First-principles data

Within QSGW, scheelite-type BaMoO4 (space group I41/a) (on the r2SCAN structure) is found to have a calculated band gap of 7.7 eV. Experiment gives it a band gap of 4.43 eV (Urbach fit of absorption edge). RuGa2 (space group #70) was studied in PET-MAD (a learned potential that was trained on r²SCAN), at its own relaxed structure and not DFT's, where its volume equals 14 Å³/atom.